DFT results

Task: estimate the vdW-DF2 result for LaCoGe3 (I4mm).
Answer: heat of formation -0.43 eV/atom

Task: estimate the DFT-PBEsol result for C15 GdFe2 (Fd-3m).
Answer: heat of formation -0.07 eV/atom
In the lab, it shows a formation enthalpy of -35 kJ/mol (at 298 K, by solution calorimetry).